Simulation summary

At the r2SCAN+rVV10 level, trigonal indium sulfide (In2S3) [P3m1, No. 156] (no spin) shows a cell volume per atom of 24 Å³ per atom. In the lab, In2S3 (R-3c) shows a volume of 21.83 Å³/atom (diffraction). At the r2SCAN level, hexagonal scandium zirconium titanium boride (ScZr6TiB16) [P6/mmm, No. 191] shows a cell volume per atom of 10 Å³ per atom. According to r2SCAN, RbSrI3 [Cmcm] has an E_f of -1.9 eV atom⁻¹. At the r2SCAN+rVV10 level, monoclinic PtSi2P4 [P2/m, No. 10] shows a cell volume per atom of 19 Å³ per atom. At the r2SCAN level, monoclinic Mn5Hg intermetallic [C2/m, No. 12] shows a cell volume per atom of 16 Å³ per atom. According to r2SCAN+rVV10, LiOH·H2O [C2/m] has a cell volume per atom of 7 Å³ per atom. In experiments on LiOH·H2O (C2/m), the volume is 7.59 Å³/atom (diffraction). According to r2SCAN+rVV10, orthorhombic Mn2Pd intermetallic [Cmcm, No. 63] has an E_f of -0.3 eV atom⁻¹. At the r2SCAN+rVV10 level, V3Tc3MnRu [R-3m] shows a decomposition energy ΔE_d (compound minus competing phases) of 25 meV per atom and an electronic DOS g(E_F) of 0.47 per eV per atom.